Simulation summary

Task: estimate the PET-OMat-S (machine-learned potential) result for a neutral In-on-Sb antisite (next to 4 In) in In4GaSb5 in I-4 (30-atom cell, from the pure elements).
Answer: defect formation energy 1.25 eV

Q: What does DFT (r2SCAN) give for I incorporated on the Te sublattice in rock-salt PbTe in Fm3̄m (1/16 substitution)?
A: The lattice parameter along the a axis is 6.557 angstrom, the ⟨d⟩ from the doped site to its 6 NNs is 3.408 angstrom and the change in cell volume per atom is 1.029 %.

Q: What does hybrid DFT (HSE06) give for an ultrathin sheet of CrBr₃ (chromium bromide) in R3̄ (layer count 1)?
A: The electron affinity is 4.44 eV.

Task: estimate the DFT-PBEsol result for a θ-Al₂O₃(100) slab (17.2 Å slab).
Answer: electron affinity 2.53 eV
In the lab, Al2O3 (amorphous) shows an electron affinity of 3 eV.

Q: What does RPBE give for CoAuSe₄ (cobalt gold selenide) in P2₁/c?
A: The density of states N(E) averaged over approximately EF ± 0.4 eV is 0.531 states/eV per atom.

Task: estimate the rev-vdW-DF2 result for cubic Na₃Bi (remark: doubtful: it includes the strain energy of another functional's geometry).
Answer: E_form -0.38 eV per atom
When Na3Bi (P63/mmc) is measured, the formation enthalpy is -190.5 kJ/mol.

Task: estimate the DFT (r2SCAN) result for the (112̄0) surface plane of SrAlGe (strontium aluminum germanide) in P6̄m2 (10.7 Å slab).
Answer: theoretical E_gap 0.00 eV
Measurements on bulk SrAlGe (P-6m2) find a band gap of 0 eV (a metal, no gap).

Task: estimate the rev-vdW-DF2 result for an ultrathin sheet of WO₂Br₂ in Pmma (layer count 1).
Answer: avg. NN distance rNN 2.086 angstrom, out-of-plane distance between the outermost atoms 4.937 angstrom, lattice parameter along the a axis 3.880 angstrom and b lattice parameter 7.548 angstrom